ordered Mg₀.₇₅Hg₀.₂₅S₀.₇₅Se₀.₂₅ (space group Amm2), cell parameters taken from Cd₃HgS₃Se
functional: v2-sregTM
calculated E_g^dir: 1.606 eV

ZnBa₂F₆ (space group I4/mmm)
functional: DD-RSH-CAM
calculated E_g^dir: 11.40 eV

PtSe₂ (platinum diselenide) (space group P2₁/c)
functional: vdW-DF2
calculated E_g^dir: 1.169 eV

γ-lithium phosphate
functional: vdW-DF
calculated E_g^dir: 6.302 eV
expt.: optical gap 8.37 eV (single crystal, 78 K, optical absorption edge at K = 100 cm-1)